We ran GFN1-xTB (tight binding) on trigonal B2NP [P3m1] (remark: without LO-TO splitting) and found that its highest-frequency Γ mode without LO–TO splitting is 890 cm⁻¹.
When cubic WO3 (-3% strain applied along the [110] axis) is calculated with PBEsol (remark: without LO-TO splitting), the highest-frequency Γ mode without LO–TO splitting is 628 cm⁻¹.
We ran LDA on zinc-blende GaSb [F-43m] (+3% strain along the [111] axis, no transverse cell relaxation) (remark: without LO-TO splitting) and found that its highest-frequency Γ mode without LO–TO splitting is 220 cm⁻¹. Experiment gives unstrained GaSb (zinc blende, F-43m) a highest zone-centre phonon of 225.6 cm⁻¹ (Raman scattering).
We ran PBEsol on ZnGeN2 [P3m1] (+0.75% biaxial strain in the (0001) plane) (remark: without LO-TO splitting) and found that its highest-frequency Γ mode without LO–TO splitting is 761 cm⁻¹. Experimentally, unstrained ZnGeN2 (Pna21) has a highest zone-centre phonon of 785.9 cm⁻¹ (single crystal, polarized micro-Raman).
When monoclinic HfSSe [C2/m] (at 3 GPa) is calculated with r²SCAN+rVV10 (remark: without LO-TO splitting), the highest-frequency Γ mode without LO–TO splitting is 324 cm⁻¹.
We ran MACE-MPA-0 (machine-learned potential) on tetragonal Sr3VMoO7 [I4mm] (remark: without LO-TO splitting) and found that its highest-frequency Γ mode without LO–TO splitting is 575 cm⁻¹.
When fluorite-type NiSi2 is calculated with LDA (remark: without LO-TO splitting), the highest-frequency Γ mode without LO–TO splitting is 343 cm⁻¹.
We ran PET-OMAD-S (machine-learned potential) on trigonal BaSrPt2As2 [P-3m1] (remark: without LO-TO splitting) and found that its highest-frequency Γ mode without LO–TO splitting is 213 cm⁻¹.
When wurtzite GaN [P63mc] is calculated with PBE (remark: without LO-TO splitting), the highest-frequency Γ mode without LO–TO splitting is 653 cm⁻¹. Experimentally, it has a highest zone-centre phonon of 692 cm⁻¹ (300 K, inelastic x-ray scattering).
When γ-GaSe ((0001) plane strained biaxially by +1.5%) is calculated with MACE-MPA-0+D3(BJ) (machine-learned potential) (remark: without LO-TO splitting), the highest-frequency Γ mode without LO–TO splitting is 286 cm⁻¹. Measurements on unstrained GaSe (γ, R3m) find a highest zone-centre phonon of 307.4 cm⁻¹ (single crystal, 298 K, A1 mode, Raman scattering).
When trigonal MgSiNSb [P3m1] (+2% strain applied along the [0001] axis) is calculated with SevenNet-0+D3(BJ) (machine-learned potential) (remark: doubtful: it relaxed to a cell whose proportions differ from the given one's by over 8%; without LO-TO splitting), the highest-frequency Γ mode without LO–TO splitting is 819 cm⁻¹.
When a sheet of Bi2Se2Te is calculated with LDA (remark: without LO-TO splitting), the highest-frequency Γ mode without LO–TO splitting is 174 cm⁻¹.
When hexagonal WPb2 [P6_222] is calculated with PBE (remark: without LO-TO splitting), the highest-frequency Γ mode without LO–TO splitting is 148 cm⁻¹.
We ran PET-MAD-S 1.6+D3(BJ) (machine-learned potential) on NaYF4 [R-3m] (remark: without LO-TO splitting) and found that its highest-frequency Γ mode without LO–TO splitting is 462 cm⁻¹.
When orthorhombic Hf2SnGeO8 [Cmmm] ((001) plane strained biaxially by +1%) is calculated with PBEsol (remark: without LO-TO splitting), the highest-frequency Γ mode without LO–TO splitting is 763 cm⁻¹.
We ran MACE-MPA-0 (machine-learned potential) on hexagonal Sb2AlP3 [P-6m2] (remark: without LO-TO splitting) and found that its highest-frequency Γ mode without LO–TO splitting is 303 cm⁻¹.
When cubic Cr3InN4 [Pm-3m] is calculated with PBE (remark: not the ground state; without LO-TO splitting), the highest-frequency Γ mode without LO–TO splitting is 637 cm⁻¹.
When ScGaO3 [C2/m] is calculated with SevenNet-l3i5 (machine-learned potential) (remark: without LO-TO splitting), the highest-frequency Γ mode without LO–TO splitting is 683 cm⁻¹.
We ran PBE on tetragonal WGeSi [I4mm] (remark: without LO-TO splitting) and found that its highest-frequency Γ mode without LO–TO splitting is 357 cm⁻¹.
When tetragonal MgZn2O3 [I-4m2] ((001) plane strained biaxially by -1.2%) is calculated with vdW-DF-C09 (remark: without LO-TO splitting), the highest-frequency Γ mode without LO–TO splitting is 614 cm⁻¹.
When hexagonal LiCaGa [P-6m2] is calculated with WC (remark: without LO-TO splitting), the highest-frequency Γ mode without LO–TO splitting is 357 cm⁻¹.
When trigonal SnSi5 [P3m1] is calculated with LDA (remark: without LO-TO splitting), the highest-frequency Γ mode without LO–TO splitting is 494 cm⁻¹.
We ran PET-OMat-S (machine-learned potential) on trigonal CdZnSSe [P3m1] ((0001) plane strained biaxially by +2%) (remark: without LO-TO splitting) and found that its highest-frequency Γ mode without LO–TO splitting is 258 cm⁻¹.
We ran GFN1-xTB (tight binding) on orthorhombic C [Cmcm] (remark: without LO-TO splitting) and found that its highest-frequency Γ mode without LO–TO splitting is 1379 cm⁻¹. Experimentally, C (diamond, Fd-3m) has a highest zone-centre phonon of 1333 cm⁻¹ (single crystal, confocal micro-Raman).